DFT results

PBEsol predicts that ScSbTe (P4/nmm) (on the lattice of ScSbSe) has a resistivity from phonons at 300 K (in the basal plane) of 9.117 μΩ cm, a resistivity from phonons at 300 K (along c) of 47.14 μΩ cm, an electron-phonon coupling constant λ of 0.277 and an electrons' mean free path at 300 K of 13.32 nm.
LDA gives InGa7Se6S2 (P3m1) a mean electron mass of 0.13 m_e.
optB88-vdW predicts that indium(II) selenide (InSe) (C2/m) (under biaxial strain of +1.5% in the (100) plane) (remark: doubtful: it relaxed to a cell whose proportions differ from the given one's by over 8%) has a volume of 28 Å³/atom.
r2SCAN predicts that AlCuV2 (P4/mmm) has a resistivity from phonons at 300 K (in the basal plane) of 14.91 μΩ cm, a resistivity from phonons at 300 K (along c) of 44.80 μΩ cm, an electron-phonon coupling constant λ of 0.414 and an electrons' mean free path at 300 K of 4.814 nm.
SOGGA11 gives CdHg4STe4 (Imm2) (remark: doubtful: the gap is so narrow that the bands may be inverted) a hole mass (harmonic mean over directions) of 0.092 m_e.
PBEsol gives CuTiGeSi (P4/nmm) a theoretical band gap of 0.0 eV.
MS-B86bl gives Cr2Mn3Al (P4/mmm) a volume of 11 Å³/atom.
rev-vdW-DF2 gives IrFe5 (Cmmm) a net moment of 2.2 μB/atom.
evGW@r2SCAN gives InPS3Se (P1) a theoretical smallest direct gap of 4.042 eV.
r2SCAN+D4 gives Al2S2BrI (Pmm2) a theoretical band gap of 2.2 eV.
PBEsol predicts that Sr2OPo (P4/nmm) (+1.5% shear deformation between [001] and [110]) has a static permittivity of 14.
r2SCAN gives orthorhombic ferrous disulfide (at 8 GPa) a theoretical band gap of 1.4 eV.
PBEsol predicts that Mo2BSi (P63/mmc) (fixed Mo2BGe cell) has a theoretical band gap of 0.0 eV.
HSE06 predicts that SnTiO3 (R-3m) (on the lattice of ZnTiO3) (remark: doubtful: a control may not isolate what it is meant to, or may not be quite as described) has a theoretical band gap of 1.1 eV. When unstrained SnTiO3 (R-3) is measured, the band gap is 1.82 eV (powder, diffuse reflectance).
PET-OMat-S (machine-learned potential) gives Al4Rh2Pt (Cmmm) a bulk modulus of 157 GPa.
MACE-MPA-0 (machine-learned potential) gives Zn2GeSiSbAs3 (P1) a volume of 24 Å³/atom.
PBEsol gives ScRbC2O6 (R-3) (remark: without LO-TO splitting) a top optical phonon of 1406 cm-1.
r2SCAN predicts that Ga6Ru2CaLi3 (R3m) has a volume of 17 Å³/atom.
PBEsol gives Au4MnSc (P4/mmm) a density of states within about 0.4 eV of the Fermi level of 0.356 states/eV per atom, a spin polarisation near the Fermi level of 3.96 % and a largest spin moment on one atom of 3.909 μB.
PBEsol gives BeMg2STe2 (Imm2) a lowest optical phonon at the zone centre (negative if imaginary) of 41.53 cm⁻¹, a mean electronic relative permittivity of 5.923 and a long-wavelength refractive index (mean over directions) of 2.434.
HSE06 predicts that Sn4Mg2S5Se (Pmm2) (fixed Mg2Pb4S5Se cell) has a theoretical band gap of 0.6 eV.
HSE06+BSE gives K2BeO2 (I4/mmm) a binding energy of the lowest direct exciton of 1.137 eV and a refractive index at 589 nm with excitons of 1.750.
HSE06 gives Al5In2P3As4 (R3m) (fixed In2Ga5P3As4 cell) a theoretical band gap of 2.0 eV.
MACE-MPA-0 (machine-learned potential) gives Ga2CoNb (P4/mmm) (-2% [100] uniaxial strain) a lowest optical phonon at the zone centre (negative if imaginary) of 122.2 cm⁻¹.
PBEsol0 predicts that Sc2Ag2S3Se (C2) (under biaxial strain of -2% in the (001) plane) has a theoretical smallest direct gap of 3.722 eV.
PBEsol gives Hg4AsP7 (P1) an energy of formation of 0.0 eV/atom.
LDA gives Zn2Sr2OSe2F2 (I4/mmm) a mean electronic relative permittivity of 5.383, a long-wavelength refractive index (mean over directions) of 2.320 and a birefringence (extraordinary less ordinary index) of -0.278.
LDA gives RuLuCsH6 (F-43m) a theoretical smallest direct gap of 1.818 eV.
HSE06 predicts that IrB (P-6m2) (remark: without LO-TO splitting) has a top optical phonon of 563 cm-1.
PBEsol predicts that InGaAsSb (P3m1) (under biaxial strain of -0.75% in the (11-20) plane) (remark: without LO-TO splitting) has a top optical phonon of 252 cm-1.
PBEsol predicts that CuY3 (P4/mmm) has a volume of 26 Å³/atom.
LDA predicts that Al3NPAs (Imm2) (at 7.5 GPa) has a volume of 16 Å³/atom.